Computed values

Mo2Cs3Br9 (space group P6_3/mmc) / r2SCAN+rVV10 / E_form -1.40 eV/atom
MnCuSeI (space group P3m1) / r2SCAN+rVV10 / E_form -0.53 eV/atom
MnAgCs2Cl6 (space group P4_2/mnm) / PBE / site magnetic moment (max.) 3.55 μ_B / magnetic polarization J 0.16 T / energy advantage of parallel spin alignment over the best alternative arrangement 4 meV per magnetic atom
AgPtPd2 (space group R-3m) / r2SCAN / mass density 13.83 g/cc / total density of states (TDOS) at EF 1.327 per eV per atom
TiO2-II (space group Pbcn) / r2SCAN / E_form -3.32 eV/atom [experimental value: TiO2 (P42/mnm): formation enthalpy -943.9 kJ/mol (298 K, CODATA review of thermochemical data)]
MnNi2Cl6 (space group Pnnm) / r2SCAN+U+rVV10 / net spin moment 0.00 μB/atom
Be4KAs3 (space group P4/mmm) / r2SCAN+rVV10 / E_form -0.36 eV/atom
PdCdCl4 (space group P-42c) / HSE06 / theoretical band gap Eg 2.55 eV